Calculated properties

formula  space group  case  theory  remark  result  experiment
wolfram  Pm-3n  +0.5% uniaxial strain along [110]  MACE-MPA-0 (machine-learned potential)  -  volume 16.2 Å³/atom  unstrained W (Pm-3n): volume = 16.42 Å³/atom (diffraction)
InSnSb  P6_3mc  -2.4% uniaxial strain along [0001]  DFT-PBEsol  without LO-TO splitting  highest zone-center phonon 133 cm-1  -
PbSi3Ge4  Pm  -  DFT-PBEsol  without LO-TO splitting  highest zone-center phonon 446 cm-1  -
TiAu4Zn3  P4/mmm  -  r2SCAN+SOC  -  computed band gap 0.00 eV  -
PdPt2Sn4  Cm  -  DFT (r2SCAN)  -  density of states within about 0.4 eV of the Fermi level 0.327 states/eV per atom; highest zone-centre vibration of the computed cell 197.1 cm⁻¹; energy of mixing from Pd3Sn4 and Pt3Sn4 in the C2/m structure -13.19 meV/atom  -
ZrSc7Bi4  I-42m  on the lattice of ZrSc7Sb4  DFT (r2SCAN)  without LO-TO splitting  highest zone-center phonon 279 cm-1  -
Al4Sb3As  R-3m  at 6 GPa  PET-MAD-S 1.6 (machine-learned potential)  -  volume 20.6 Å³/atom  -
La2AgZn3  Cm  -  hybrid DFT (HSE06)  -  computed band gap 0.00 eV  -